Computed values

| Crystal | Space group | System | measured | Functional | Result |
|---|---|---|---|---|---|
| SrZrBiSbO8 | No. 8 | - | - | DD-RSH-CAM | calculated lowest direct bandgap 3.253 eV |
| RbUO3Cl | No. 11 | - | - | HSE | calculated lowest direct bandgap 3.834 eV |
| BaCu2Se2 | Pnma | +2.4% biaxial strain in the (001) plane, other dimensions held | unstrained BaCu2Se2 (Pnma): band gap = 1.8 eV (powder, 295 K, diffuse reflectance) | HSE | calculated lowest direct bandgap 1.633 eV |
| Sr2AgO2I | No. 166 | - | - | DD-r2SCANH | calculated lowest direct bandgap 4.714 eV; median energy of optical excitations 8.873 eV |
| C5FeO5 | C2/c | at 2 GPa | - | r2SCAN0 | calculated lowest direct bandgap 5.759 eV |
| TiSn3S8 | No. 156 | - | - | DFT-LDA | calculated lowest direct bandgap 0.515 eV |
| C10H8I2F2N2Pt | No. 2 | under 0.5 GPa pressure | - | HSE06+D3(BJ) | calculated lowest direct bandgap 3.081 eV |
| Ag3AsS4 | Pmn21 | -1% biaxial strain in the (100) plane | - | HSE | calculated lowest direct bandgap 1.723 eV; directionally averaged hole effective mass (harmonic mean) 0.527 m_0; strain energy 0.892 meV/atom; average in-plane stress (σxx + σyy)/2 (tensile > 0) -0.757 GPa |
| Ca2ZrO4 | No. 139 | - | - | r²SCAN | calculated lowest direct bandgap 3.957 eV |
| Bi2STe2 | No. 10 | - | Bi2STe2 (R-3m): band gap = 0.22 eV (polycrystal, from the Seebeck coefficient against temperature) | HSE06+D3(BJ) | calculated lowest direct bandgap 1.068 eV |
| La2S2HF | No. 187 | - | - | rSCAN | calculated lowest direct bandgap 2.623 eV |
| CaO | Pm-3m | - | CaO (NaCl structure, Fm-3m): smallest direct gap = 6.88 eV (2 K, at X) | r2SCAN50 | calculated lowest direct bandgap 8.397 eV |
| ferroelectric LiTaO3 | - | under +3.38% shear between [0001] and [11-20] | unstrained LiTaO3 (R3c): smallest direct gap = 4.9 eV (298 K) | PBEsol0 | calculated lowest direct bandgap 5.994 eV |
| beta-FeSi2 | - | (010)-plane biaxial strain: -1% | unstrained FeSi2 (beta, Cmce): smallest direct gap = 0.85 eV (optical) | GGA-PBEsol | calculated lowest direct bandgap 0.849 eV |
| scheelite SrWO4 | No. 88 | - | - | DFT-LDA | calculated lowest direct bandgap 4.460 eV |
| SrIn2O4 | No. 166 | fixed SrBi2O4 cell | SrIn2O4 (Pnma): optical gap = 3.8 eV (from a Tauc plot, at an unstated temperature, by diffuse reflectance, on a powder) | M08-HX | calculated lowest direct bandgap 4.574 eV |
| LiGaCl4 | I-4 | at 0.5 GPa | - | HSE | calculated lowest direct bandgap 6.376 eV |
| Pb2B2SiO7 | No. 113 | - | - | HSE | calculated lowest direct bandgap 4.519 eV |
| LiTaRhTl | No. 216 | - | - | HSE | calculated lowest direct bandgap 1.806 eV; directionally averaged hole effective mass (harmonic mean) 0.445 m_0 |
| ordered Cd0.5Hg0.5S0.75Se0.25 | No. 6 | (010)-plane biaxial strain: -2.25% | - | TASK | calculated lowest direct bandgap 1.202 eV |
| GeS2 | No. 122 | (100)-plane biaxial strain: +2% | - | GGA-PBEsol | calculated lowest direct bandgap 2.487 eV |
| ordered Mg0.125Zn0.875O | No. 8 | (100)-plane biaxial strain: +1.6% | - | HSE06@PBE | calculated lowest direct bandgap 2.766 eV |
| NaCuBrI | No. 156 | fixed AgCuBrI cell | - | TM | calculated lowest direct bandgap 1.633 eV |
| C6H18BGaO | No. 14 | - | - | HSE06+D3 | calculated lowest direct bandgap 6.849 eV |